Computed values

| compound | space group | system | method | remark | result | measured |
|---|---|---|---|---|---|---|
| tetradymite-type Sb2Te2Se | R-3m | - | HSE06+D3 | - | volume per atom 29.6 A^3/atom | volume = 30.32 Å³/atom (302 K, diffraction) |
| tetragonal Na3SbS4 | P-421c | - | optB86b-vdW | - | lattice constant a 7.104 Å; c 7.247 Å | a = 7.145, c = 7.277 Å (tetragonal) |
| BaTe₄O₉ | C2/c | - | HSE06 | - | volume per atom 17.5 A^3/atom | volume = 16.88 Å³/atom (293 K, diffraction) |
| rock-salt LiH | - | - | r2SCAN | - | volume per atom 8.1 A^3/atom | volume = 8.45 Å³/atom (diffraction) |
| TaPt3 | P21/m | - | r2SCAN | - | volume per atom 15.7 A^3/atom | volume = 15.35 Å³/atom (diffraction) |
| CsTi3Bi5 | P6/mmm | - | vdW-DF2 | - | aggregate shear modulus 11.7 GPa; orientation-averaged Young's modulus 30.0 GPa; Poisson's ratio (polycrystalline average) 0.281; second-order elastic constant C11 61.9 GPa; second-order elastic constant C12 28.5 GPa; second-order elastic constant C13 11.7 GPa | - |
| CsCl-type CoTi | - | - | HSE06+D3 | - | formation enthalpy -0.48 eV atom⁻¹ | formation enthalpy = -82.6 kJ/mol, or -0.428 eV/atom (298 K, direct synthesis calorimetry) |
| V₂CaO₆ | C2/m | - | r2SCAN+D4 | - | formation enthalpy -2.85 eV atom⁻¹ | formation enthalpy = -2330 kJ/mol (298 K) |
| rhombohedral TaAgO₃ | R3c | - | revPBE+D3 | - | lattice constant a 5.537 Å; c 13.826 Å | a = 5.528, c = 13.716 Å (trigonal) |
| CeRu4P12 | Im-3 | - | r2SCAN | - | lattice constant a 8.060 Å | a = 8.038 Å (filled skutterudite) |
| Cs₃Sb₂I₉ | P3̄m1 | - | PBE | - | formation enthalpy -0.91 eV atom⁻¹ | - |
| beta-Pt₃Nb | - | - | r2SCAN | - | formation enthalpy -0.72 eV atom⁻¹ | - |
| Hg₃Cs₂I₈ | Cm | - | HSE06 | it relaxed far from the starting structure | lattice constant a 7.609 Å; lattice parameter b 22.552 Å; c 8.258 Å; angle between the a and c axes 109.21 degrees | - |
| zinc-blende AlAs | F-43m | - | optB86b-vdW | - | aggregate shear modulus 40.8 GPa; orientation-averaged Young's modulus 102 GPa; Poisson's ratio (polycrystalline average) 0.257; second-order elastic constant C11 107 GPa; second-order elastic constant C12 51.9 GPa; second-order elastic constant C13 51.9 GPa | shear modulus = 44 GPa, Young's modulus = 116 GPa, Poisson's ratio = 0.3 (zincblende), C11 = 119.3 GPa (zinc blende, 300 K), C12 = 57.5 GPa (zincblende) |
| tetragonal Ni₃P | - | - | BLYP | - | volume per atom 11.6 A^3/atom | volume = 10.98 Å³/atom (diffraction) |
| ZnSeO₃ | Pbca | - | LDA | - | computed minimum direct band gap 4.11 eV | - |
| ZrSeS | P3m1 | - | rVV10 | - | volume per atom 24.6 A^3/atom | - |
| Hf₂La₂O₇ pyrochlore | - | - | vdW-DF2 | - | lattice constant a 11.006 Å | a = 10.77 Å (pyrochlore) |
| CsGeB3O7 | Pna21 | - | vdW-DF3-opt2 | - | lattice constant a 9.564 Å; lattice parameter b 9.690 Å; c 7.027 Å | a = 9.542, b = 9.823, c = 7.009 Å (293 K, diffraction, on the paper's own axes) |
| H₄B₂O₄ | P2₁/c | - | PBE0 | - | computed minimum direct band gap 7.19 eV | - |
| Rb₃Ti₃O₂₀P₅ | Pca2₁ | - | MS2 | - | formation enthalpy -2.62 eV atom⁻¹ | - |
| BiSeI | Pnma | on the r2SCAN+rVV10 structure | LC-ωPBE | - | computed band-gap energy 6.39 eV | band gap = 1.29 eV (powder, diffuse reflectance) |
| zinc-blende BP | - | - | B3LYP | of the electrons alone, at long wavelengths | refr. index 2.85; birefringence 0.000 | refractive index = 3.1 (zincblende, 300 K) |
| zinc-blende AlP | - | - | r2SCAN+rVV10 | - | lattice constant a 5.470 Å | a = 5.451 Å (cubic) |
| CsIO3 | R3m | - | HSEsol | - | computed minimum direct band gap 4.20 eV | band gap = 4.2 eV (powder) |
| CuHgSe₂O₆ | P2₁/c | - | PBE+D3 | - | formation enthalpy -0.66 eV atom⁻¹ | - |
| MnP-type NiSi | Pnma | on the r2SCAN structure | RPA | - | bulk elastic modulus 172 GPa | bulk modulus = 165 GPa (powder, 300 K, synchrotron X-ray diffraction in a diamond anvil cell) |
| CeB₆ | Pm3̄m | - | AM05 | - | net magnetization 0.09 μB/atom | - |
| CuP₂ | P2₁/c | - | optB88-vdW | - | formation enthalpy -0.13 eV atom⁻¹ | formation enthalpy = -121 kJ/mol, or -0.418 eV/atom (298.15 K) |
| C15 ZrMo2 | Fd-3m | - | r2SCAN | - | aggregate shear modulus 60.8 GPa; orientation-averaged Young's modulus 165 GPa; second-order elastic constant C11 268 GPa; second-order elastic constant C12 162 GPa; second-order elastic constant C13 162 GPa; second-order elastic constant C33 268 GPa | shear modulus = 66.1 GPa (longitudinal and transverse sound velocities) |
| kieserite-type FeSO₄·H₂O | - | - | B3LYP | - | computed minimum direct band gap 4.16 eV | - |
| spinel Ge₃N₄ | - | - | HSE06+D3 | - | formation enthalpy -0.13 eV atom⁻¹ | Ge3N4 (phase not stated): formation enthalpy = -0.0917 eV/atom (298 K) |